Calculated properties

indium phosphide (InP), +1.5% strain applied along the [001] axis by GGA-PBEsol → density 4.745 g/cm³, mean distance to the nearest neighbour 2.550 Å, shortest distance from In to its first shell of neighbours 2.550 Å, longest distance from In to its first shell of neighbours 2.550 Å, mean transverse strain -0.526 % [experimental value: unstrained InP (zincblende, F-43m): density 4.78 g/cm³]
Ga2NP (P3m1) by GGA-PBEsol → density 4.934 g/cm³, mean distance to the nearest neighbour 2.064 Å, lattice constant a 3.503 Å, lattice constant c 5.841 Å, mean distance from the Ga site to its first shell of neighbours 2.059 Å
antifluorite Rb2Se (Fm-3m), -0.75% biaxial strain in the (001) plane by r²SCAN → density 3.208 g/cm³, mean distance to the nearest neighbour 3.476 Å, shortest distance from Rb to its first shell of neighbours 3.476 Å, longest distance from Rb to its first shell of neighbours 3.476 Å, strain normal to the (001) plane 0.602 % [experimental value: unstrained Rb2Se (cubic, Fm-3m): density 3.16 g/cm³]
Al2PSb (R3m) by GGA-PBEsol → density 3.484 g/cm³, mean distance to the nearest neighbour 2.450 Å, lattice constant a 4.106 Å, lattice constant c 20.25 Å, mean distance from the Sb site to its 4 nearest neighbours 2.608 Å
MoNb (P2$_{1}$/m, No. 11) by GGA-PBEsol → density 9.624 g/cm³, mean distance to the nearest neighbour 2.727 Å, lattice constant a 2.795 Å, lattice constant b 4.502 Å, lattice constant c 5.266 Å, β of the conventional cell 100.4 °
tin (Sn) (Cmce, No. 64) by GGA-PBEsol → density 6.615 g/cm³, mean distance to the nearest neighbour 3.004 Å, lattice constant a 5.446 Å, lattice constant b 9.879 Å, lattice constant c 4.431 Å, mean distance from the Sn site to its 7 nearest neighbours 3.162 Å [experimental value: Sn (phase not stated): density 7.3 g/cm³ (293 K, higher of two allotrope values)]
Al$_{2}$Ru (P4/mmm, No. 123) by GGA-PBEsol → density 5.185 g/cm³, mean distance to the nearest neighbour 2.527 Å, lattice constant a 4.186 Å, lattice constant c 2.834 Å, mean distance from the Ru site to its 10 nearest neighbours 2.589 Å [experimental value: Al2Ru (Fddd): density 6.206 g/cm³ (X-ray)]
RbS$_{3}$Cl (R3m, No. 160) by r²SCAN → density 2.327 g/cm³, mean distance to the nearest neighbour 2.487 Å, lattice constant a 7.334 Å, lattice constant c 9.977 Å, mean distance from the S site to its first shell of neighbours 2.095 Å
L10 CuAu (P4/mmm, No. 123) by GGA-PBEsol → density 15.22 g/cm³, mean distance to the nearest neighbour 2.679 Å, lattice constant a 2.815 Å, lattice constant c 3.586 Å, mean distance from the Au site to its 12 nearest neighbours 2.724 Å [experimental value: a = 2.8, c = 3.67 Å (X-ray diffraction); CuAu (tetra-auricupride, P4/mmm): density 15.03 g/cm³]
tantalum phosphide (TaP) (P$\bar{6}$m2, No. 187) by GGA-PBEsol → density 11.37 g/cm³, mean distance to the nearest neighbour 2.518 Å, lattice constant a 3.282 Å, lattice constant c 3.316 Å, mean distance from the Ta site to its 6 nearest neighbours 2.518 Å [experimental value: TaP (tetragonal, I41md): density 11.15 g/cm³ (theoretical density)]
Ru$_{2}$TiSc (P4/mmm, No. 123) by GGA-PBEsol → density 8.206 g/cm³, mean distance to the nearest neighbour 2.686 Å, mean distance from Sc to its 8 nearest neighbours 2.686 Å, mean distance from Ti to its 8 nearest neighbours 2.686 Å
In$_{3}$BP$_{4}$ (P$\bar{4}$3m, No. 215) by GGA-PBEsol → density 4.706 g/cm³, mean distance to the nearest neighbour 2.228 Å, lattice constant a 5.530 Å, mean distance from In to its 4 nearest neighbours 2.532 Å, mean distance from B to its 4 nearest neighbours 2.045 Å